Simulation summary

We ran r²SCAN on ThCo2Ge2 (space group I4/mmm) and found that its interband ε2 (0.5 eV) is 32, its interband ε2 (0.75 eV) is 17, its interband ε2 (1 eV) is 12, its interband ε2 (1.25 eV) is 14, its interband ε2 (1.5 eV) is 12 and its interband ε2 (2 eV) is 13.
When MgZr₂Pd₃ (space group P4/mmm) is calculated with r²SCAN, the field gradient Vzz (Mg) is -0.06 ×10²¹ V/m², the field gradient's asymmetry (Mg) is 0.00, the quadrupole coupling size (Mg) is 0.291 MHz, the highest NQR line (Mg) is 0.087 MHz, the field gradient Vzz (Zr) is -1.00 ×10²¹ V/m² and the field gradient's asymmetry (Zr) is 0.00.
We ran r2SCAN+rVV10 on CsTl₂LaCl₆ (space group R3) and found that its mean Bader basin volume (Cs) is 39.0 Å³, its mean Bader basin volume (Tl) is 33.9 Å³, its mean Bader basin volume (La) is 21.4 Å³ and its mean Bader basin volume (Cl) is 36.1 Å³.
We ran r²SCAN on MgRh5In4 (space group P4/mmm) and found that its reflectance (450 nm) is 48 %, its reflectance (550 nm) is 51 %, its reflectance (633 nm) is 53 % and its reflectance (650 nm) is 54 %.
When MoPd₄Pt₃ (space group Pmmn) is calculated with r²SCAN, the states at the Fermi level is 0.88 per eV per atom.
When Sr₂Cu₃ZnSb₄ (space group P-4m2) is calculated with r²SCAN, the mean Bader basin volume (Sr) is 19.8 Å³, the mean Bader basin volume (Cu) is 16.9 Å³, the mean Bader basin volume (Zn) is 17.1 Å³ and the mean Bader basin volume (Sb) is 30.8 Å³.
When SbAs (space group P2₁3) is calculated with HSE, the theoretical least direct gap is 0.89 eV, the theoretical band gap with spin-orbit coupling is 0.80 eV and the theoretical least direct gap with spin-orbit coupling is 0.86 eV. In experiments on SbAs (R3m), the band gap is 0 eV (metallic, no gap).
When BaPdPtAl2 (space group P4/nmm) is calculated with r²SCAN, the electrons per atom (filled shells, Ba 5p) is 5.9, the band centre from the Fermi level (filled shells, Ba 5p) is -13.29 eV, the electrons per atom (filled shells, Pd 4d) is 9.4, the band centre from the Fermi level (filled shells, Pd 4d) is -3.52 eV, the electrons per atom (filled shells, Pt 5d) is 9.2 and the band centre from the Fermi level (filled shells, Pt 5d) is -3.53 eV.
We ran r²SCAN on Y8CoCu2 (space group C2/m) and found that its electrons per atom (filled shells, Y 4d) is 2.1, its band centre from the Fermi level (filled shells, Y 4d) is -1.23 eV, its electrons per atom (filled shells, Co 3d) is 7.8, its band centre from the Fermi level (filled shells, Co 3d) is -1.89 eV, its electrons per atom (filled shells, Cu 3d) is 9.6 and its band centre from the Fermi level (filled shells, Cu 3d) is -3.17 eV.
We ran r2SCAN+U on Cd₂FeGeO₄ (space group P1) and found that its bulk over shear modulus is 2.63, its longitudinal sound speed is 4.56 km/s, its transverse sound speed is 2.29 km/s, its mean sound speed is 2.57 km/s, its Debye temperature is 320 K and its minimum lattice thermal conductivity is 0.89 W/(m K).
When Mg₃Pd₄Bi (space group R-3m) is calculated with r²SCAN, the states at the Fermi level per eV per atom of its element (Pd 4d) is 0.16, the states at the Fermi level per eV per atom of its element (Bi 6s) is 0.068 and the states at the Fermi level per eV per atom of its element (Bi 6p) is 0.40.
When RhPt₃B (space group Immm) is calculated with r²SCAN, the electrons per atom (filled shells, Rh 4d) is 8.2, the band centre from the Fermi level (filled shells, Rh 4d) is -2.59 eV, the electrons per atom (filled shells, Pt 5d) is 8.9, the band centre from the Fermi level (filled shells, Pt 5d) is -3.37 eV, the electrons per atom (filled shells, B 2p) is 2.4 and the band centre from the Fermi level (filled shells, B 2p) is -5.55 eV.
We ran r²SCAN on Ba2Zn4InGa3 (space group P-4m2) (remark: metallic, and in good metals electrons carry most of the heat) and found that its bulk over shear modulus is 1.53, its longitudinal sound speed is 3.92 km/s, its transverse sound speed is 2.32 km/s, its mean sound speed is 2.56 km/s, its Debye temperature is 269 K and its minimum lattice thermal conductivity is 0.59 W/(m K).
When C₁₀H₅BrF₆O₃S (space group P-1) is calculated with r2SCAN+rVV10 shifted to the HSE06 gap, the onset of direct absorption at 1 per μm is 4.03 eV, the theoretical onset above band gap is 0.09 eV, the onset of direct absorption at 10 per μm is 4.19 eV, the direct absorption at 589 nm is 0.00 per μm and the efficiency of an ideal solar cell 0.5 μm thick by direct absorption is 0.0 %.
We ran r2SCAN+rVV10 on Cs₂KCd₂Br₇ (space group I4/mmm) and found that its theoretical least direct gap is 2.56 eV.
We ran r2SCAN+U on LiCa2PuO6 (space group P21/c) and found that its sizes of spin moments (with spin-orbit coupling, Pu) is 1.12 μB and its net spin moment (with spin-orbit coupling) is 0.98 μB per formula unit.
When BaPd2InGe (space group P4/nmm) is calculated with r²SCAN, the plasma frequency is 4.41 eV, the rms Fermi velocity is 5.24 ×10⁵ m/s, the resistivity times mean free path is 14.2 ×10⁻¹⁶ Ω m², the lowest plasma frequency is 3.50 eV, the highest plasma frequency is 4.80 eV and the resistivity times mean free path along best axis is 11.6 ×10⁻¹⁶ Ω m².
We ran r2SCAN+SOC on Rb₃AuI₂ (space group Immm) and found that its valence spin splitting is 0.00 meV, its valence spin splitting coefficient α is 0.00 eV Å, its conduction spin splitting is 0.00 meV and its conduction spin splitting coefficient α is 0.00 eV Å.
We ran r²SCAN on Sr₂Ca₃Rh₂ (space group C2/m) and found that its elastic constant (C11) is 34.2 GPa, its elastic constant (C12) is 28.7 GPa, its elastic constant (C13) is 18.7 GPa, its elastic constant (C22) is 61.7 GPa, its elastic constant (C23) is 26.2 GPa and its elastic constant (C33) is 44.2 GPa.
When Co(AsF3)2(AsF6)2 (space group P21/c) is calculated with HSE, the theoretical least direct gap is 5.30 eV.
When Pd₈CuAl₂ (space group C2/m) is calculated with r²SCAN, the plasma frequency is 4.82 eV, the rms Fermi velocity is 5.93 ×10⁵ m/s, the resistivity times mean free path is 13.9 ×10⁻¹⁶ Ω m², the lowest plasma frequency is 4.08 eV, the highest plasma frequency is 5.22 eV and the resistivity times mean free path along best axis is 12.3 ×10⁻¹⁶ Ω m².
When RbHgRuBr6 (space group P312) is calculated with r2SCAN+rVV10, the magnetic moment is 0.00 μB/atom.
We ran r2SCAN+rVV10 on Ba3Nb2O7 (space group Cmmm) and found that its wavelength (dip in reflectance) is 540 nm and its reflectance (dip in reflectance) is 2 %.
We ran r²SCAN on Ni2TaGa (space group Fm-3m) and found that its interband ε2 (3 eV) is 15 and its interband ε2 (5 eV) is 13.
We ran r²SCAN on Ti2Fe3Ge (space group R-3m) and found that its volume is 13.4 Å³/atom.
We ran r²SCAN on TaNb4Ni4P4 (space group I4/m) and found that its electrons per atom (filled shells, Ta 5d) is 4.0, its band centre from the Fermi level (filled shells, Ta 5d) is -2.91 eV, its electrons per atom (filled shells, Nb 4d) is 4.4, its band centre from the Fermi level (filled shells, Nb 4d) is -3.18 eV, its electrons per atom (filled shells, Ni 3d) is 8.8 and its band centre from the Fermi level (filled shells, Ni 3d) is -2.40 eV.
When KAlF4 (space group P4/mmm) is calculated with r²SCAN, the nearest neighbours (Al–F) is 1.77 Å and the nearest neighbours (K–F) is 2.88 Å.
When Ti3O5F (space group P-1) is calculated with r2SCAN+U, the mean Bader charge (Ti) is 2.31 e, the mean Bader charge (O) is -1.23 e and the mean Bader charge (F) is -0.79 e.
When Ti₇Al₆ (space group R-3m) is calculated with r²SCAN, the shear modulus is 81.4 GPa, the Young's modulus is 197 GPa, the Poisson ratio is 0.21, the density is 3.86 g/cm³, the hydrostatic bulk modulus is 114 GPa and the universal anisotropy index is 0.08.
We ran r2SCAN+rVV10 on La₈AuAs₃Te₄ (space group R-3m) and found that its volume is 31.7 Å³/atom.
When Nb₄AlC₃ MAX phase is calculated with r²SCAN, the states at the Fermi level per eV per atom of its element (Nb 4d) is 0.45, the states at the Fermi level per eV per atom of its element (Al 3p) is 0.13 and the states at the Fermi level per eV per atom of its element (C 2p) is 0.077.
We ran r²SCAN on Ti₆Ir₅Zn (space group C2/m) and found that its elastic constant (C11) is 342 GPa, its elastic constant (C12) is 139 GPa, its elastic constant (C13) is 161 GPa, its elastic constant (C22) is 358 GPa, its elastic constant (C23) is 159 GPa and its elastic constant (C33) is 345 GPa.